Computed values

compound  space group  system  method  volume [Å³/atom]  measured
Zn2CdTe3  Cmc21  -  Stillinger-Weber (force field)  30.1  -
2H-copper(I) aluminate  #194  -1% biaxial strain in the (11-20) plane  PET-OMat-S (machine-learned potential)  10.1  unstrained CuAlO2 (P63/mmc): volume = 9.99 Å³/atom (diffraction)
Mo₃S₃Se₂Te  #156  -0.8% uniaxial strain along [1-100]  HSE06+D3(BJ)  18.2  -
BaBi  #187  -  SG4  43.8  -
VCdI4  C2/m  -  HSE06+D3(BJ)  32.3  -
Ti3Pt  Pm-3n  -2% biaxial strain in the (111) plane  PET-OMAD-S (machine-learned potential)  15.1  unstrained Ti3Pt (Pm-3n): volume = 15.91 Å³/atom (diffraction)
TaZrSi  #69  -  r2SCAN meta-GGA  17.4  -
NaAuTe  #216  -  HSEsol  24.1  NaAuTe (P63/mmc): volume = 25.54 Å³/atom (diffraction)
Cs2MgI2Cl2  I4/mmm  -  r2SCAN meta-GGA  37.4  -
Zr₂PtS₄Se₂  #156  -  r²SCAN+D3(BJ)  22.3  -
LaIr₃Ge₂  #191  -  optB88-vdW  18.1  -
Ti5Al2  C2/m  at 3 GPa  PET-OMAD-S (machine-learned potential)  15.8  -
Cs₂CaI₄  #139  -  r²SCAN+D3(BJ)  50.4  -
ordered InGa₀.₅Al₀.₅O₃  #187  at 5 GPa  PBEsol+D3(BJ)  11.0  -
ordered AuIn₀.₅Al₀.₅SSe  #1  -  MACE-MPA-0 (machine-learned potential)  25.9  -
anti-ThCr2Si2-type Gd₂BiO₂  -  +1% uniaxial strain along [001]  BEEF-vdW  21.8  -
ordered In₀.₈Ga₀.₂As₀.₂Sb₀.₈  #44  -1.2% biaxial strain in the (001) plane  r2SCAN meta-GGA  32.2  -
ordered ZnSn₀.₅Si₀.₅As₂  #121  +1.6% biaxial strain in the (001) plane  DFT (PBEsol)  23.4  -
Y₄LiZn  #123  -  DFT-LDA  24.7  -
LiVTe₂  #194  -  DFT (PBEsol)  20.8  -
Ca₃Zn₂Ga  #123  -  HISS  25.4  -
Y₂RuNi₃  #166  -  vdW-DF-C09  15.3  -
Hf3TiN4  P4/mmm  -  MACE-MPA-0 (machine-learned potential)  11.2  -
Zr₄CdGa  #97  +1% uniaxial strain along [110]  r²SCAN+SOC  21.5  -
half-Heusler HfIrBi  -  -  N12  21.6  -
VCu3  Pm-3m  -  HSE06 hybrid DFT  13.3  -
ordered LaSc₀.₅In₀.₅N₂  #123  -  vdW-DF3-opt1  15.6  -
ordered Rb₀.₅Na₀.₅ZnAs  #164  -  PET-OMat-S (machine-learned potential)  26.1  -
ordered Hg₀.₅Zn₀.₅S₀.₅Se₀.₅  #160  -  Stillinger-Weber (force field)  23.9  -
MoPtSe4  P-6m2  -  rVV10  22.0  -
tungstic oxide (WO₃)  #113  -  vdW-DF-C09  14.0  WO3 (P21/c): volume = 13.24 Å³/atom (diffraction)
Ti₂NbAl₅  #47  -  vdW-DF-cx  15.9  -